Al3As2Sb in I-4m2 / PET-MAD-S 1.6 (machine-learned potential) / G_Hill: 35.21 GPa / Hill-averaged Young's modulus: 88.63 GPa / elastic constant C11: 113.1 GPa / elastic constant C12: 24.39 GPa / elastic constant C13: 45.53 GPa / elastic constant C33: 93.23 GPa
VFeSb in F-43m, on the lattice of NbFeSb / PET-OMat-S (machine-learned potential) / G_Hill: 42.94 GPa / Hill-averaged Young's modulus: 112.6 GPa / elastic constant C11: 203.5 GPa / elastic constant C12: 47.60 GPa / elastic constant C44: 28.14 GPa / Poisson's ratio from the Hill-averaged bulk and shear moduli: 0.311
AgCo9 in Amm2 / PET-OMat-S (machine-learned potential) / G_Hill: 75.87 GPa / Hill-averaged Young's modulus: 196.8 GPa / Poisson's ratio from the Hill-averaged bulk and shear moduli: 0.297 / longitudinal sound velocity vl (polycrystalline): 5.349 km/s / transverse wave speed cT in a polycrystalline solid: 2.875 km/s / Debye characteristic temperature from elastic data: 422.8 K
TiO2 (titania) in P3221 / PBEsol / G_Hill: 13.07 GPa / Hill-averaged Young's modulus: 36.08 GPa / elastic constant C11: 73.85 GPa / elastic constant C12: 34.46 GPa / elastic constant C13: 40.33 GPa; vs lab value: TiO2 (rutile, P42/mnm): shear modulus 111.5 GPa (polycrystal, 298 K); TiO2 (tetragonal): Young's modulus 283 GPa
HfC (hafnium monocarbide) in Fm-3m, on the lattice of NbC / PET-OMAD-S (machine-learned potential) / G_Hill: 208.7 GPa / Hill-averaged Young's modulus: 528.7 GPa / elastic constant C11: 819.4 GPa / elastic constant C12: 157.5 GPa / elastic constant C44: 151.9 GPa / Poisson's ratio from the Hill-averaged bulk and shear moduli: 0.267; vs lab value: unstrained HfC (B1 NaCl, Fm-3m): shear modulus 193 GPa, C12 114 GPa (298 K), C44 180 GPa (298 K); unstrained HfC (Fm-3m): C11 500 GPa, Poisson's ratio 0.16; unstrained HfC (rock salt, Fm-3m): Young's modulus 424 GPa
ordered Zn2Ge0.5Si0.5O4 in P3m1 / rigid-ion Morse (force field) / G_Hill: 36.59 GPa / Hill-averaged Young's modulus: 99.28 GPa / elastic constant C11: 139.8 GPa / elastic constant C12: 99.02 GPa / elastic constant C13: 65.95 GPa / elastic constant C33: 338.9 GPa
GaAlSb2 in F-43m / PET-OMAD-S (machine-learned potential) / G_Hill: 27.69 GPa / Hill-averaged Young's modulus: 69.65 GPa / highest phonon frequency at q = 0 for the cell used in the calculation: 334.7 1/cm / energy per atom referenced to the P-4m2 atomic arrangement: -1.017 meV atom⁻¹ / Poisson's ratio from the Hill-averaged bulk and shear moduli: 0.258 / theoretical Vickers hardness (Hv, empirical model): 4.181 GPa; vs lab value: Al0.5Ga0.5Sb (alloy, F-43m): Knoop hardness 335 kgf/mm² (polycrystal)
ordered MnS0.5Te0.5 in R-3m / PET-OMat-S (machine-learned potential) (remark: not the ground state) / G_Hill: 33.76 GPa / Hill-averaged Young's modulus: 82.90 GPa / elastic constant C11: 90.61 GPa / elastic constant C12: 32.15 GPa / elastic constant C13: 26.31 GPa / elastic constant C33: 106.7 GPa